## orthorhombic Al<sub>2</sub>SrS<sub>2</sub>Se<sub>2</sub> in Cccm
DFT (PBEsol) results
formation energy: -1.4 eV/atom

## trigonal CoNi<sub>3</sub>Cu<sub>2</sub> intermetallic in P-3m1
DFT (PBEsol) results
volume: 11 Å³/atom

## tetragonal BaZn<sub>2</sub>InSn intermetallic in P4/nmm
DFT (PBEsol) results
volume: 24 Å³/atom

## (11-20) trigonal PtBaTeO<sub>6</sub> surface in P312, 7.9 Å film
r2SCAN+rVV10 results
remark: doubtful: the cells may differ in a second way, such as a distortion that only some of them made, so their differences needn't come from the stated change
surface energy: 1.6 J/m2

## Ni<sub>2</sub>Al<sub>5</sub> intermetallic, (001)-oriented film, about 10 Å thick, with Ga for the outermost Al
DFT (PBEsol) results
work function: 4.6 eV

## beta-InSe
r2SCAN+rVV10 results
lattice constant a: 4.017 Å
lattice constant c: 16.93 Å
experimental value: a = 4.005, c = 16.64 Å

## cubic PbTe<sub>2</sub> (lead telluride) in Pa-3, neutral Pb monovacancy, 24-atom cell, Pb-rich
HSE06 hybrid DFT results
remark: doubtful: it includes the strain energy of another functional's geometry
formation energy: 2.1 eV

## monoclinic Ag<sub>6</sub>Cu<sub>3</sub>Al<sub>2</sub>In intermetallic in C2/m
r2SCAN meta-GGA results
density: 8.847 g/cm³
mean distance to the nearest neighbour: 2.745 Å
lattice constant a: 9.797 Å
lattice constant b: 5.633 Å
lattice constant c: 6.847 Å
β of the conventional cell: 90.23 °

## tetragonal Rb<sub>2</sub>NaHgF<sub>6</sub> (rubidium sodium mercury fluoride) in I4/m, Cs substituting for Rb, 10% Cs
DFT (PBEsol) results
lattice constant a: 6.172 Å
lattice constant c: 8.978 Å
mean distance from the doped site to its 12 nearest neighbours: 3.171 Å
change in volume per atom: 0.636 %

## Rh2InP in Pmmn, (100) surface, 5.3 Å film
DFT-LDA results
work function: 4.8 eV

## orthorhombic CaSnO<sub>3</sub> (calcium tin oxide) in Pnma, Fe substituting for Sn, 1 in 8
CAM-B3LYP results
remark: doubtful
calculated widest gap near the Fermi level: 4.375 eV
experimental value: undoped CaSnO3 (Pnma): band gap 4.4 eV (powder, diffuse reflectance)

## tetragonal IrCs<sub>2</sub>Cl<sub>4</sub>Br<sub>2</sub> in I4/mmm
DFT-LDA results
remark: doubtful: it includes the strain energy of another functional's geometry
formation energy: -1.6 eV/atom

## monoclinic Sc<sub>4</sub>BiS<sub>2</sub> (scandium bismuth sulfide) in P2<sub>1</sub>/m, neutral Sc monovacancy (4-fold site), 28-atom cell
r2SCAN meta-GGA results
mean outward shift of the defect site's first shell of neighbours: 0.029 Å
largest shift of a host atom: 0.095 Å

## cubic YScAuAg intermetallic in F-43m, (110) face, 7.4 Å film
HISS results
calculated band gap: 0.0 eV

## Ag6Cd2HgSn3S6Se6 in P1
r2SCAN meta-GGA results
formation energy: -0.4 eV/atom

## matlockite-type CaHCl, O substituting for Cl, 1 in 16
AM05 results
net spin moment of the cell: 1 μB
largest spin moment on one atom: 0.752 μB